First-principles data

AlIn₂NP₂ (space group Imm2, No. 44) by r²SCAN -> calculated VBM–CBM gap 0.36 eV
GaCoSc₂ (space group Fm3̄m, No. 225), (110) facet, slab thickness = 9.0 Å by HSE (remark: not the ground state) -> calculated VBM–CBM gap 0.00 eV
Al₅RuNbTi (space group P4/mmm, No. 123) by r²SCAN -> calculated VBM–CBM gap 0.00 eV
FeCo4Pt, (10-10) film, about 10 Å thick, with Mn for the outermost Co by PBEsol+DMFT -> calculated VBM–CBM gap 0.00 eV
TiScGe₄ (space group Amm2, No. 38), (010) facet, slab thickness = 3.7 Å by GGA-PBEsol -> calculated VBM–CBM gap 0.00 eV
Au₉Ti (space group C2/m, No. 12), (010) facet, slab thickness = 6.0 Å by HSEsol -> calculated VBM–CBM gap 0.00 eV
PtSnO₄ (space group C2/m, No. 12), nanosheet, number of layers: 1 by HSE06+D3 -> calculated VBM–CBM gap 3.79 eV
Zn₃Sr (space group Pmmn, No. 59), (100) facet, slab thickness = 6.4 Å by HISS -> calculated VBM–CBM gap 0.00 eV
Pt8Sn (space group I4/mmm), (100) surface, 8.4 Å film by HSE -> calculated VBM–CBM gap 0.00 eV
Mg2ZnHgSSe3 (space group Pm) by PBE0-1/3 -> calculated VBM–CBM gap 3.08 eV
GaIn₆Mg₅ (space group Immm, No. 71) by HSE -> calculated VBM–CBM gap 0.00 eV
Al₄MgSr (space group P6/mmm, No. 191), (101̄0) facet, slab thickness = 12.0 Å by HSE -> calculated VBM–CBM gap 0.00 eV
GaPdY₂ (space group P4/mmm, No. 123), (110) facet, slab thickness = 4.9 Å by HSE -> calculated VBM–CBM gap 0.00 eV
Nb3Te5Se (space group Cm) by HSE06+D3(BJ) -> calculated VBM–CBM gap 0.00 eV
Al₂Sc₂La (space group P4/mbm, No. 127), (100) facet, slab thickness = 12.8 Å by HSE -> calculated VBM–CBM gap 0.00 eV
In₂S₃ (indium sulfide) (space group Cm, No. 8), nanosheet, 3L by rVV10 -> calculated VBM–CBM gap 1.04 eV; vs expt.: bulk In2S3 (beta, tetragonal, I41/amd): band gap = 2.0 eV (single crystal, optical absorption)
Al₅CoIr₄ (space group P4/mmm, No. 123), (110) facet, slab thickness = 4.2 Å by HSE12s -> calculated VBM–CBM gap 0.00 eV
GaPtTiLi (space group P4/nmm, No. 129) by PBEsol+DMFT -> calculated VBM–CBM gap 0.00 eV
Pd₆RhPtMn (space group Cm, No. 8) by HSE (remark: not the ground state) -> calculated VBM–CBM gap 0.00 eV
scheelite-type calcium molybdate, (101) facet, slab thickness = 14.2 Å by HISS -> calculated VBM–CBM gap 5.95 eV; vs expt.: bulk CaMoO4 (tetragonal scheelite, I41/a): band gap = 4.5 eV (single crystal, optical absorption)
Tl₂O (thallium(I) oxide) (space group R3̄m, No. 166), nanosheet, number of layers: 1 by r2SCAN+rVV10 -> calculated VBM–CBM gap 1.26 eV
CdP2 (space group Pna21) by HSEsol -> calculated VBM–CBM gap 2.05 eV; vs expt.: CdP2 (P43212): band gap = 2.02 eV (single crystal, 293 K)
SnNiSc (space group F4̄3m, No. 216), (110) facet, slab thickness = 6.5 Å by vdW-DF-cx -> calculated VBM–CBM gap 0.00 eV
RhIrMnHf (space group F4̄3m, No. 216), (110) facet, slab thickness = 4.4 Å by HSE -> calculated VBM–CBM gap 0.00 eV
Zn₃Au₃Ca (space group P6₃/m, No. 176), (0001) facet, slab thickness = 10.5 Å by HSEsol -> calculated VBM–CBM gap 0.00 eV
WYO₄ (space group C2/c, No. 15), (010) facet, slab thickness = 5.5 Å by DFT-LDA (remark: doubtful: the cell's symmetry or starting geometry may have kept it from a lower structure) -> calculated VBM–CBM gap 0.00 eV
PdBaGe₃ (space group I4mm, No. 107), (100) facet, slab thickness = 9.1 Å by HSE -> calculated VBM–CBM gap 0.00 eV
Ca₃BaSe₄ (space group P4/mmm, No. 123), (110) facet, slab thickness = 12.2 Å by HSE -> calculated VBM–CBM gap 2.93 eV
AlIn₃N₂As₂ (space group Cm, No. 8), (010) facet, slab thickness = 3.6 Å by HSE -> calculated VBM–CBM gap 2.31 eV
GaAl3As2Sb2 (space group Cm) by HSE -> calculated VBM–CBM gap 1.11 eV
CuNbO3 (space group P-1), (010) surface, 18.0 Å film by HISS -> calculated VBM–CBM gap 2.71 eV; vs expt.: bulk CuNbO3 (C2/m): band gap = 1.89 eV (powder, diffuse reflectance)
AgAsO2 (space group C2) by B1WC -> calculated VBM–CBM gap 3.61 eV